With PET-OMat-S (machine-learned potential), we obtain for Sc2TiS4Cl2 (I4/mmm) a bulk modulus B of 43 GPa.
Calculations on In2GaPAs2 (Cm) with DFT-PBEsol yield a bulk modulus B of 62 GPa.
With MACE-MPA-0 (machine-learned potential), we obtain for ordered Ge$_{0.25}$Sn$_{0.5}$Si$_{0.25}$O$_{2}$ (C2/m) a bulk modulus B of 206 GPa.
Calculations on Hf$_{2}$TiNb$_{3}$N$_{6}$ (P3m1) with PET-OMAD-S (machine-learned potential) yield a bulk modulus B of 278 GPa.
With PBE+D3(BJ), we obtain for cubic CsPbBr3 (Pm-3m) a bulk modulus B of 21 GPa. In experiments on CsPbBr3 (Pnma), the bulk modulus is 15.5 GPa.
Calculations on Ir$_{2}$PtNiSi$_{4}$ (Pm) with PET-OMat-S (machine-learned potential) yield a bulk modulus B of 188 GPa.
With GFN1-xTB (tight binding), we obtain for NbTi$_{3}$C$_{4}$ (R$\bar{3}$m) a bulk modulus B of 265 GPa.
With DFT-r2SCAN, we obtain for rock-salt TiN (Fm-3m) (on the lattice of GaN) a bulk modulus B of 309 GPa. When unstrained TiN (Fm-3m) is measured, the bulk modulus is 282 GPa (powder, radial X-ray diffraction in a diamond-anvil cell at 54.7 degrees).
Calculations on ordered AlP$_{0.25}$As$_{0.75}$ (P3m1) with DFT (LDA) yield a bulk modulus B of 78 GPa.
Calculations on La3Al (Pm-3m) (on the lattice of La3In) with DFT (LDA) yield a bulk modulus B of 39 GPa.
With PET-OMat-S (machine-learned potential), we obtain for Sr$_{2}$MnCoO$_{6}$ (P4/mmm) a bulk modulus B of 122 GPa.
Calculations on iron vanadate (FeVO$_{4}$) (Cmmm) with MACE-MPA-0 (machine-learned potential) yield a bulk modulus B of 165 GPa. Experiment gives FeVO4 (P2/c) a bulk modulus of 174 GPa (high-pressure powder XRD).